DFT results

ordered Sc₀.₂₅In₀.₂₅Al₀.₅N (P3m1)
functional: PBE
enthalpy of formation: -0.98 eV per atom

Mg₅ZnO₆ (C2/m)
functional: PW91
calculated VBM–CBM gap: 3.66 eV

SrTaTe₃ (P6₃/mmc)
functional: PBEsol
length of lattice vector a: 7.626 Å
lattice constant c: 5.973 Å
crystallographic density D_x: 7.192 g/cm3
average nearest-neighbor distance ⟨d_NN⟩: 2.963 Å

Ba3ZrHf2O9 (P-3m1)
functional: PW91
calculated minimum direct band gap: 3.610 eV

cubic strontium zirconate
functional: LDA
calculated VBM–CBM gap: 3.27 eV

NaHZnP₂O₇ (P-1), [100] axis strained by +3%, remaining dimensions unchanged
functional: PBE
strain energy per atom: 2.210 meV atom⁻¹
stress along the uniaxial loading direction (positive for tension): 2.070 GPa

BaMn2B2O7 (P1)
functional: r²SCAN
highest spin magnetic moment among all atomic sites: 3.780 μB

ordered TaAs₀.₅P₀.₅ (Imm2)
functional: MACE-MPA-0 (machine-learned potential)
incompressibility: 202 GPa

LaAlPb (I41md)
functional: PBE
crystallographic density D_x: 7.254 g/cm3
average nearest-neighbor distance ⟨d_NN⟩: 2.953 Å
length of lattice vector a: 4.581 Å
lattice constant c: 16.28 Å
mean bond length between the Pb site and its 3 nearest neighbours: 2.679 Å

ordered Sn₀.₈₇₅Ge₀.₁₂₅O (Cm)
functional: rSCAN
CBM effective mass: 0.34 m₀

ordered YSc₀.₅In₀.₅N₂ (P2/m)
functional: PBEsol
CBM effective mass: 0.26 m₀

Cu3TaTe3Se (R3m), +2.4% biaxial strain in the (10-10) plane
functional: PBEsol
strain energy per atom: 5.049 meV atom⁻¹

tin monoxide, two-dimensional crystal, uniaxial strain of -1.5% parallel to the shortest primitive vector
functional: LDA (VWN)
remark: doubtful
hole effective mass (harmonic mean over directions): 4.070 m₀

In₂GeSiO₇ (Cm), (001) biaxial strain, ε_∥ = -2.25%, ε_⊥ = 0
functional: PBEsol
average nearest-neighbor distance ⟨d_NN⟩: 1.750 Å
shortest bond length from In to its first coordination sphere: 2.057 Å
first-shell In bond distance (max.): 2.235 Å

LaRe₃Si₂ (P6/mmm), +2% (0001) biaxial strain
functional: PBEsol
remark: doubtful: the k-mesh, or the interpolation on it, may be too coarse
density of states within about 0.2 eV of the Fermi energy: 0.862 states/eV per atom

ilmenite nickel titanate (R-3), +2.4% (0001) biaxial strain
functional: rigid-ion Morse (force field)
atomic volume: 10.7 Å^3/atom
lab value: unstrained NiTiO3 (R-3): volume 10.08 Å³/atom (diffraction)

ordered Ge₀.₅Si₂.₅N₄ (I-4), external pressure of 4 GPa
functional: PBEsol
remark: without LO-TO splitting
highest phonon wavenumber at q = 0 (without LO–TO splitting): 955 cm^-1

Y2Te2Se, sheet
functional: PBE
conduction band minimum below the vacuum level: 4.56 eV

Mg₂ZnO₃ (P-3m1)
functional: HSE06
calculated minimum direct band gap: 5.059 eV

VPt3 (Pm-3m), on the lattice of FePt3
functional: r²SCAN
calculated VBM–CBM gap: 0.00 eV

cattierite (cobalt disulfide), ferromagnetic configuration
functional: PBE
density of states within about 0.4 eV of the Fermi energy: 0.555 states/eV per atom
spin polarisation near the Fermi level: 28.92 %
highest spin magnetic moment among all atomic sites: 0.749 μB
lab value: CoS2 (pyrite type, Pa-3): ordered moment 0.882 μB (single crystal, for Co, 20 K, unpolarised neutron diffraction)

MnSiO₄ (Cmmm)
functional: PBE
remark: not the ground state; without LO-TO splitting
highest phonon wavenumber at q = 0 (without LO–TO splitting): 829 cm^-1

K₅NaSe₃ (P-62m)
functional: PBE+D3(BJ)
remark: doubtful: it includes the strain energy of another functional's geometry
enthalpy of formation: -0.96 eV per atom

W2SSe3 (P-3m1), P-3m1 order with 5% unlike pairs
functional: GFN1-xTB (tight binding)
atomic volume: 18.4 Å^3/atom